DFT results

Q: What does r2SCAN+rVV10 give for Cu2BeSiTe4 (space group I-42m, tetragonal)?
A: The lattice thermal conductivity along the most conductive direction at 300 K (BTE, r2SCAN) is 15.83 W/(m·K).

Q: What does r2SCAN+U give for MnAl2O4 spinel (space group Fd-3m) (temperature: 300) (remark: without scattering by spins)?
A: The largest eigenvalue of κ_lat (r2SCAN+U, phonon BTE, T = 300 K) is 18.79 W/(m·K), the orientation-averaged κph at 300 K with all elements monoisotopic (Boltzmann transport, r2SCAN with a Hubbard U correction) is 18.82 W/(m·K), the lattice thermal conductivity along the a axis at 300 K from the Boltzmann transport equation with r2SCAN+U is 18.79 W/(m·K), the lattice contribution to the thermal conductivity along b at 300 K (Peierls–Boltzmann equation, r2SCAN with a Hubbard U correction) is 18.79 W/(m·K) and the lattice thermal conductivity along the c axis at 300 K (BTE, r2SCAN+U) is 18.79 W/(m·K).

Task: estimate the r2SCAN+rVV10 result for ZrSe2S (space group P21/m, monoclinic).
Answer: density ρ 5.13 g/cm3, E_hull (compound itself excluded from the hull) -14 meV per atom and cohesive energy (E_coh) 4.95 eV atom⁻¹

Task: estimate the r2SCAN+rVV10 result for zinc-blende GaAs.
Answer: bulk elastic modulus 75 GPa
In the lab, it shows a bulk modulus of 77 GPa (zincblende).

Q: What does r2SCAN+DMFT at 600 K with no U on the anions, paramagnetic, from the conductivity under 0.5 eV give for ScTi2N3 (space group P-3m1, trigonal) (double counting: following, bands: r2scan, kelvin: 600, wavelength: 5000)?
A: The plasma energy ħω_p from σ1(ω) below 0.5 eV in dynamical mean-field theory is 5.40 eV.

Q: What does TASK give for β-Li3VO4?
A: The calculated energy gap is 4.84 eV.
In the lab, it shows an optical gap of 3.87 eV (single crystal, UV-visible transmission edge).

Task: estimate the DFT-r2SCAN result for Nd3Ga3Al2SnO14 (space group P321).
Answer: ion-clamped dielectric constant (r²SCAN) 3.64

Task: estimate the r2SCAN+U result for a MgNi4O8(0001) slab (space group R-3m, rhombohedral) (remark: may be polar).
Answer: specific surface energy 1.35 J/m^2